Computed values

OFR2 predicts that NiRuF6 (P312) has a calculated band gap of 0.0 eV. GW (G0W0 from PBEsol) gives Ba2La2O5 (P21/c) (+1.5% isotropic strain within the (001) plane) a calculated band gap of 5.5 eV. HSEsol+SOC predicts that HfRh4Ag2Si (P4/mmm) (in the unit cell of HfRh4Zn2Si) has a calculated band gap of 0.0 eV. MS2 predicts that PtPd2Cu (P4/mmm) has a calculated band gap of 0.0 eV. PBEsol+D3(BJ) predicts that hexagonal Al4SiC4 (under 3 GPa) has a calculated band gap of 1.0 eV. Experimentally, Al4SiC4 (hexagonal wurtzite-type Al4SiC4, P63mc) at ambient pressure has a band gap of 2.5 eV (phase modulated spectroscopic ellipsometry). optB88-vdW gives Ta2W2Co (I4/mmm) (in the unit cell of Ta2W2Ru) a calculated band gap of 0.0 eV. HSEsol predicts that CTe2 (Pbcn) (-0.8% isotropic strain within the (001) plane) has a calculated band gap of 1.5 eV. HSE06 predicts that AlB5N5P (P-6m2) has a calculated band gap of 0.8 eV.